Calculated properties

When MoAg (Cmmm, #65) (-1.6% biaxial strain in the (100) plane) is calculated with DFT (PBEsol), the cell volume per atom is 16 A^3/atom.
We ran DFT (PBEsol) on Hf2ZrMoN4 (P3m1, #156) (-2% biaxial strain in the (0001) plane) and found that its cell volume per atom is 11 A^3/atom.
When ScInO3 (R32, #155) (+0.5% uniaxial strain along [1-100]) is calculated with SevenNet-l3i5 (machine-learned potential), the cell volume per atom is 13 A^3/atom.
When AlVC2 (P3m1, #156) (+1% biaxial strain in the (0001) plane) is calculated with DFT (PBEsol), the cell volume per atom is 11 A^3/atom.
We ran PET-OMat-S (machine-learned potential) on ZrW2Mo (P2/m, #10) and found that its cell volume per atom is 17 A^3/atom.
We ran DFT (PBEsol) on FeCoPd2B2 (Fmm2, #42) and found that its cell volume per atom is 10 A^3/atom.
We ran DFT (PBE) on LuTiSeO6 (P312, #149) (at 8 GPa) and found that its cell volume per atom is 11 A^3/atom.
When gamma-zirconium monohydride is calculated with DFT (PBEsol), the cell volume per atom is 13 A^3/atom. Experimentally, it has a volume of 13.01 Å³/atom (diffraction).
When K5Ag3 (P3m1, #156) is calculated with PET-OMat-S (machine-learned potential), the cell volume per atom is 52 A^3/atom.
We ran GFN1-xTB (tight binding) on Mo3ReS8 (Pmm2, #25) (remark: doubtful: it relaxed to a cell whose proportions differ from the given one's by over 8%) and found that its cell volume per atom is 18 A^3/atom.
When BaSrFeBiO6 (F-43m) is calculated with MACE-MPA-0 (machine-learned potential) (remark: not the ground state), the cell volume per atom is 14 A^3/atom.
We ran DFT (LDA) on CoZnO2 (P3m1, #156) (-2% biaxial strain in the (0001) plane) (remark: not the ground state) and found that its cell volume per atom is 11 A^3/atom.
When Cu2MnZrF8 (I-4, #82) is calculated with PBE+U, the cell volume per atom is 13 A^3/atom.
We ran DFT (PBEsol) on NiPt (R-3m) (no spin) and found that its cell volume per atom is 13 A^3/atom.
We ran DFT (PBE) on Ga4N3As (Pmm2) and found that its cell volume per atom is 14 A^3/atom.
When yttrium niobate (P-4m2, #115) (at 15 GPa) is calculated with DFT (PBEsol), the cell volume per atom is 10 A^3/atom. Measurements on YNbO4 (C2/c) at ambient pressure find a volume of 12.36 Å³/atom (diffraction).
We ran MACE-MPA-0 (machine-learned potential) on MoSn3S8 (R-3m, #166) and found that its cell volume per atom is 23 A^3/atom.
When marcasite-type ruthenium diarsenide (Pnnm, #58) (at 16 GPa) is calculated with MACE-MPA-0 (machine-learned potential), the cell volume per atom is 16 A^3/atom. In the lab, RuAs2 (Pnnm) at ambient pressure shows a volume of 16.61 Å³/atom (diffraction).
We ran DFT (r2SCAN) on GaAlSb2 (R3m, #160) and found that its cell volume per atom is 29 A^3/atom.
When TaV3O8 (Cmmm, #65) (+1.6% biaxial strain in the (100) plane) is calculated with DFT (PBEsol), the cell volume per atom is 10 A^3/atom.
We ran MEAM (force field) on Fe7Co (P2/m, #10) (-1% uniaxial strain along [010]) and found that its cell volume per atom is 12 A^3/atom.
We ran DFT (PBE) on yttrium scandate (Pm-3m, #221) and found that its cell volume per atom is 13 A^3/atom.
When GaAl2AsSb2 (Imm2, #44) is calculated with MACE-MPA-0 (machine-learned potential), the cell volume per atom is 28 A^3/atom.
When GaSbSTe2 (R3m, #160) is calculated with PBE+D3(BJ), the cell volume per atom is 26 A^3/atom.